Calculated properties

* Cu2AgAsSeS3 (Cm): r2SCAN meta-GGA computed VBM–CBM gap 0.28 eV
* SeO2 (Pmc21), +2% biaxial strain in the (010) plane: HSE06+D3 V/N 15.3 Å³/atom [observed: unstrained SeO2 (P42/mbc): volume 14.75 Å³/atom (286 K, diffraction)]
* BaLuCuFeO5 (P4mm): sX-LDA (remark: not the ground state; doubtful: the run may have ended in a false, metastable or unconverged electronic or spin state) computed VBM–CBM gap 0.00 eV
* Rb2MgZnF6 (Fm-3m), on the lattice of Rb2MgCdF6: PET-MAD-S 1.6 (machine-learned potential) incompressibility 49 GPa